{"compound": "β-tin selenide", "method": "rev-vdW-DF2", "longest Sn bond length in the first coordination shell [angstrom]": 3.024}
{"compound": "Al3BN4", "space_group": "P-43m", "system": "+3.6% biaxial strain in the (001) plane", "method": "PBEsol", "harmonic mean of the directional hole effective masses [m0]": 0.762, "total energy per atom referenced to zero strain [meV/atom]": 23.65, "⟨σ∥⟩ (tension positive) [GPa]": 10.95}
{"compound": "MgSnN2", "space_group": "R3m", "method": "LDA", "mean atomic volume [Å^3/atom]": 13.7}
{"compound": "TlScF4", "space_group": "P4/mmm", "system": "+3% uniaxial strain along [001]", "method": "PBE", "mean atomic volume [Å^3/atom]": 19.1}
{"compound": "SiSn", "space_group": "R3m", "method": "PBE", "calculated Eg^dir [eV]": 0.443}
{"compound": "Zr3NbC4", "space_group": "No. 166", "system": "(0001) biaxial strain, ε = +1%", "method": "r²SCAN", "out-of-plane strain ε⊥ for the (0001) orientation [%]": -0.534}
{"compound": "ZnS (zinc sulfide)", "space_group": "No. 186", "system": "relaxed from P63mc", "method": "PBEsol", "E_form [eV atom⁻¹]": -0.81, "lab value": "ZnS (phase not stated): formation enthalpy = -206 kJ/mol (298 K)"}
{"compound": "YGa2N3", "space_group": "No. 164", "method": "MACE-MPA-0 (machine-learned potential)", "softest optical mode frequency at q = 0 (negative if unstable) [1/cm]": -148.0}
{"compound": "ZrCo2", "space_group": "No. 227", "method": "r²SCAN", "mean atomic volume [Å^3/atom]": 13.4, "lab value": "volume = 13.89 Å³/atom (diffraction)"}
{"compound": "Al2Ga4P3As3", "space_group": "P1", "method": "PET-MAD-S 1.6+D3(BJ) (machine-learned potential)", "mean atomic volume [Å^3/atom]": 21.2}
{"compound": "Sr2HfRuO6", "space_group": "C2/m", "system": "+1% biaxial strain in the (100) plane, other dimensions held", "method": "PBEsol", "DOS within ~0.2 eV of EF [states/eV per atom]": 0.273, "near-EF spin polarization [%]": -94.15, "highest spin magnetic moment among all atomic sites [Bohr magnetons]": 1.385, "total energy per atom referenced to zero strain [meV/atom]": 3.275, "⟨σ∥⟩ (tension positive) [GPa]": 4.416}
{"compound": "ZrTiGe2Se8", "space_group": "No. 71", "method": "MACE-MPA-0 (machine-learned potential)", "E_form [eV atom⁻¹]": -0.50}
{"compound": "SiSb", "space_group": "No. 194", "method": "PET-OMat-S (machine-learned potential)", "E_form [eV atom⁻¹]": 0.34}
{"compound": "TaWSi4", "space_group": "No. 65", "system": "-2.25% strain applied along the [001] axis", "method": "PBEsol", "longest Si bond length in the first coordination shell [angstrom]": 2.684, "mean lateral strain ε_lat [%]": 0.312}
{"compound": "Zr6NiTe2", "space_group": "No. 189", "method": "RPBE", "E_form [eV atom⁻¹]": -0.56}
{"compound": "LaLuAl2O6", "space_group": "I-42m", "system": "+1.2% uniaxial strain along [001]", "method": "HSE06@PBE", "calculated Eg^dir [eV]": 5.511}
{"compound": "WV2ReS8", "space_group": "No. 187", "system": "at the lattice parameters of WMo2ReS8", "method": "PBE+D3(BJ)", "remark": "doubtful", "magnetic moment [μB/atom]": 0.15}
{"compound": "ZrTi3Si3Ge", "space_group": "No. 6", "system": "(001) biaxial strain, ε = -1.6%", "method": "PBEsol", "mean atomic volume [Å^3/atom]": 15.3}
{"compound": "BaMgS2O7", "space_group": "No. 40", "method": "SevenNet-0+D3(BJ) (machine-learned potential)", "mean atomic volume [Å^3/atom]": 12.6}
{"compound": "LiNbO3-type nickel titanate", "method": "r²SCAN", "mean atomic volume [Å^3/atom]": 10.0, "lab value": "NiTiO3 (R-3): volume = 10.11 Å³/atom (diffraction)"}
{"compound": "Ti2AgIn", "space_group": "No. 99", "system": "-1% strain applied along the [100] axis", "method": "LDA", "remark": "doubtful", "longest Ti bond length in the first coordination shell [angstrom]": 3.356}
{"compound": "Ca2CoAg", "space_group": "No. 123", "method": "revPBE", "magnetic moment [μB/atom]": 0.22}
{"compound": "WCoPtNi", "space_group": "Pmmm", "system": "-0.8% biaxial strain in the (001) plane", "method": "PBEsol", "lattice parameter a [angstrom]": 3.497, "b-axis length [angstrom]": 3.688, "unit-cell parameter c [angstrom]": 3.894, "density ρ [g/cc]": 16.42, "average nearest-neighbor distance [angstrom]": 2.541, "shortest W–neighbor distance in the first coordination shell [angstrom]": 2.541}
{"compound": "BaSrZr2O6", "space_group": "P4/mmm", "method": "PBEsol", "CBM effective mass [m0]": 0.48}